Calculated properties

the (11-20) rhombohedral C2 Cr1 Ta1 V1 surface [R3m] (film 8.9 angstroms in thickness) was studied in optPBE-vdW, where its density of electronic states g(E) within roughly 0.2 eV on either side of the Fermi level equals 0.744 states/eV per atom, its spin polarisation of the electronic states near the Fermi level equals -3.34 % and its maximum site-projected spin moment equals 1.198 Bohr magnetons.

Within hybrid DFT (HSE06), hexagonal Co6 Ge5 Mn6 W1 [P-62m] (middle dopant–dopant configuration) (remark: doubtful: the cell, or its vacuum, may be too small for this result) is found to have a total spin magnetic moment of the cell of 51.5 Bohr magnetons.

A neutral F vacancy in BaO2F [R3m] (32-atom cell) was studied in DFT (r2SCAN), where its density of electronic states g(E) within roughly 0.4 eV on either side of the Fermi level equals 0.754 states/eV per atom.

Within DFT (r2SCAN), Zr_{Nb} (site 2 of 2) in triclinic Mo1 Nb2 O8 [P1] (sublattice concentration 1/6) is found to have a total spin magnetic moment of the cell of 1 Bohr magnetons and a maximum site-projected spin moment of 0.821 Bohr magnetons.

Within DFT (LDA), TaTi2WMo2 [P4/mmm] is found to have a density of electronic states g(E) within roughly 0.4 eV on either side of the Fermi level of 1.309 states/eV per atom.

The (110) surface of Fe4IrAl5 [P4/mmm] (6.1 Å film) was studied in HISS (remark: doubtful), where its vacuum work function equals 4.69 eV.

The (11-20) surface of MgLa2HfO6 [R-3] (8.6 Å film) was studied in HISS, where its calculated electronic band gap equals 5.64 eV.

trigonal N6 Nb1 Ti2 Zr3 [P3m1] was studied in hybrid DFT (HSE06), where its formation enthalpy equals -1.68 eV/atom.

Within HISS+SOC, the (010) surface of Ag2HgGeS3Se [Cm] (15.9 Å film) is found to have an ionization potential of 7.00 eV.

Within HSE12, the (100) orthorhombic In2 S1 Te2 surface [Imm2] (film 8.7 angstroms in thickness) (remark: doubtful: it includes the strain energy of another functional's geometry) is found to have a specific surface energy of 0.29 J/m².

tetragonal Pd5 V4 [I4/mmm] was studied in DFT (PBEsol), where its elastic modulus C33 equals 244.1 GPa, its elastic modulus C44 equals 72.45 GPa, its Poisson's ratio (Voigt–Reuss–Hill average) equals 0.391, its polycrystalline longitudinal sound velocity equals 5.358 km s⁻¹, its isotropic aggregate V_S equals 2.264 km s⁻¹ and its θ_D from elastic constants equals 317.6 K.

Within DFT (PBEsol), the (110) monoclinic Al2 Ca3 Ge4 surface [C2/m] (film 11.5 angstroms in thickness) is found to have a calculated electronic band gap of 0.00 eV.

Within DFT (r2SCAN), the (110) tetragonal Ba4 In1 Mg1 surface [P4/mmm] (film 6.0 angstroms in thickness) is found to have a vacuum work function of 2.38 eV.

Ga substituting for Zn in La2FeZnC [P4/mmm] (16.7% Ga) was studied in PBEsol+DMFT, where its maximum long-time d-shell magnetic moment in the paramagnetic phase equals 0.841 Bohr magnetons and its largest equal-time local magnetic moment of any d shell equals 1.990 Bohr magnetons.

Experimentally, LiTaO3 (R3c) has a band gap of 4.5 eV (UV absorption edge). LiNbO3-type LiTaO3 was studied in evGW0@r2SCAN, where its calculated widest band gap in the vicinity of the Fermi level equals 5.865 eV and its calculated energy of the lowest unoccupied state relative to the highest occupied state equals 5.865 eV.

Within DFT (PBEsol), the (001) surface of Nb2Co7 [C2/m] (5.8 Å film) is found to have a density of electronic states g(E) within roughly 0.2 eV on either side of the Fermi level of 1.518 states/eV per atom, a spin polarisation of the electronic states near the Fermi level of -53.28 % and a maximum site-projected spin moment of 1.484 Bohr magnetons.

A sheet of monoclinic Bi1 In1 Sb2 Te6 [Pm] (thickness of 2 layers) was studied in MGGAC (remark: doubtful), where its ionization potential equals 5.25 eV.

orthorhombic ordered In0.75Al0.25P0.25Sb0.75 [Pmm2] was studied in DFT (r2SCAN), where its calculated widest band gap in the vicinity of the Fermi level equals 0.440 eV and its calculated energy of the lowest unoccupied state relative to the highest occupied state equals 0.440 eV.

The (11-20) surface of MgHg2ZnS4 [R3m] (6.0 Å film) was studied in AM05, where its ionization potential equals 5.78 eV.

monoclinic S3 Se2 Te1 Zn6 [Cm] was studied in DFT (r2SCAN), where its calculated widest band gap in the vicinity of the Fermi level equals 1.552 eV and its calculated energy of the lowest unoccupied state relative to the highest occupied state equals 1.552 eV.

Within DFT (r2SCAN), neutral Pb_{i} in monoclinic Pb5 S5 Sn1 Te1 [Cm] (36-atom cell, μ_i = μ_i(pure element)) (remark: doubtful: it includes the strain energy of another functional's geometry) is found to have a formation energy of 1.14 eV.

orthorhombic Li2 S4 Ta1 V1 [Amm2] was studied in DFT (r2SCAN), where its lattice parameter a equals 12.75 Å, its lattice constant b equals 3.303 Å, its cell parameter along the c axis equals 5.718 Å, its crystal density equals 5.158 g/cm3, its mean distance to the closest neighbouring atom equals 2.459 Å and its mean interatomic distance between tantalum and its 6 nearest neighbouring atoms equals 2.482 Å.

Within DFT (PBEsol), the (101) tetragonal Ni3 Ti1 Zn2 surface [P4/mmm] (film 10.5 angstroms in thickness) is found to have a specific surface energy of 2.21 J/m².

Within hybrid DFT (HSE06), the (0001) hexagonal Co3 La3 Sb1 surface [P63/m] (film 4.2 angstroms in thickness) (remark: doubtful: it includes the strain energy of another functional's geometry) is found to have a specific surface energy of 1.10 J/m².

Within hybrid DFT (HSE06), Ga_{Al} (next to 2 P and 2 Sb) in monoclinic Al1 In2 P1 Sb2 [Cm] (sublattice concentration 1/6) is found to have a calculated widest band gap in the vicinity of the Fermi level of 0.665 eV and a calculated energy of the lowest unoccupied state relative to the highest occupied state of 0.665 eV.

Within MACE-MPA-0 (machine-learned potential), monoclinic Ga1 La2 Pt6 [C2/m] is found to have a Hill-averaged shear modulus G_H of 46.20 GPa, a Young's modulus E in the Hill approximation of 124.7 GPa, a Poisson's ratio (Voigt–Reuss–Hill average) of 0.349, a polycrystalline longitudinal sound velocity of 3.738 km s⁻¹, an isotropic aggregate V_S of 1.800 km s⁻¹ and a θ_D from elastic constants of 223.3 K.

tetragonal Au1 Pt3 Zn2 [P4/mmm] was studied in DFT (PBEsol), where its wavenumber of the lowest-lying optical phonon at the Brillouin zone centre (negative if imaginary) equals 57.36 1/cm.

trigonal ordered PtS0.5Se1.25Te0.25 [P3m1] was studied in MGGAC, where its density of electronic states g(E) within roughly 0.4 eV on either side of the Fermi level equals 0.220 states/eV per atom.

Within r2SCAN+rVV10, the (100) tetragonal Al3 V4 surface [I4/mmm] (film 7.8 angstroms in thickness) is found to have a density of electronic states g(E) within roughly 0.2 eV on either side of the Fermi level of 0.820 states/eV per atom.

Within DFT (r2SCAN), the (110) cubic Mo1 Nb1 W2 surface [Fm-3m] (film 11.2 angstroms in thickness) is found to have a vacuum work function of 4.63 eV.

Neutral V_{H} (site 2 of 2) in orthorhombic BaH4P2O8 (60-atom cell, μ_i = μ_i(pure element)) was studied in DFT (r2SCAN), where its formation energy equals 3.04 eV.

Within HSEsol, the (010) surface of Ir6Zn5Ge [Cmmm] (12.7 Å film) is found to have a density of electronic states g(E) within roughly 0.2 eV on either side of the Fermi level of 0.297 states/eV per atom.